Simulation summary

As measured, EuF3 (Pnma) has a formation enthalpy of -1612 kJ/mol. Within rev-vdW-DF2, EuF3 (Pnma, #62) is found to have a ΔHf of -3.78 eV/atom. In experiments on WSi2 (I4/mmm), the bulk modulus is 222 GPa. tetragonal WSi2 (I4/mmm, #139) was studied in r2SCANh, where its compression modulus equals 243 GPa. In experiments on W (Im-3m), the volume is 15.85 Å³/atom (diffraction). body-centered cubic W was studied in r2SCAN0, where its cell volume per atom equals 15.7 Å^3/atom. ZnSO4·7H2O (P212121) was studied in PBE0, where its a equals 6.761 Å, its b lattice parameter equals 11.921 Å and its length of lattice vector c equals 12.136 Å. In the lab, Yb (fcc, Fm-3m) shows a longitudinal speed of sound of 1820 m/s. In the lab, Yb (phase not stated) shows a Debye temperature of 120 K (calorimetric, low-temperature limit). Within rVV10, Yb (Fm-3m, #225) is found to have a longitudinal wave velocity vl of 2.13 km s⁻¹, a transverse sound velocity of 1.15 km s⁻¹ and a Debye temperature of 104 K. When ThN (Fm-3m) is measured, the volume is 17.07 Å³/atom (diffraction). Within vdW-DF2, rock-salt ThN (Fm-3m) is found to have a cell volume per atom of 18.5 Å^3/atom. When YH2 (Fm-3m) is measured, the volume is 12.02 Å³/atom (diffraction). δ-YH2 was studied in PBE+D3, where its cell volume per atom equals 11.4 Å^3/atom. In experiments on PrRu4P12 (Im-3), a = 8.049 Å (skutterudite). Within BEEF-vdW, PrRu4P12 (Im-3, #204) is found to have an a of 8.114 Å.